CsCl-type indium monoselenide in Pm-3m by MS0 => formation enthalpy -0.10 eV/atom [experiment: InSe (R3m): formation enthalpy = -118 kJ/mol (at 298 K)]
trigonal TaSnTiS<sub>6</sub> in P3m1 by rVV10 => formation enthalpy -0.99 eV/atom
trigonal Zn<sub>6</sub>Hg<sub>2</sub>S<sub>7</sub>Se in P3m1 by WC (remark: doubtful: it includes the strain energy of another functional's geometry) => formation enthalpy -0.64 eV/atom
monoclinic SnSrCs<sub>2</sub>GeTe<sub>4</sub> in Cm by r²SCAN => formation enthalpy -1.00 eV/atom
tetragonal Ni<sub>2</sub>PdRhGe<sub>2</sub> in P4mm by GGA-PBEsol => formation enthalpy -0.49 eV/atom
Au3VSSe3 in R3m by PET-OMat-S+D3(BJ) (machine-learned potential) => formation enthalpy -0.15 eV/atom
orthorhombic BiIn<sub>2</sub>Cu<sub>3</sub> in Amm2 by DFT-LDA (remark: doubtful: it includes the strain energy of another functional's geometry) => formation enthalpy 0.18 eV/atom
V6CSe2 in C2/m by GGA-PBEsol => formation enthalpy -0.46 eV/atom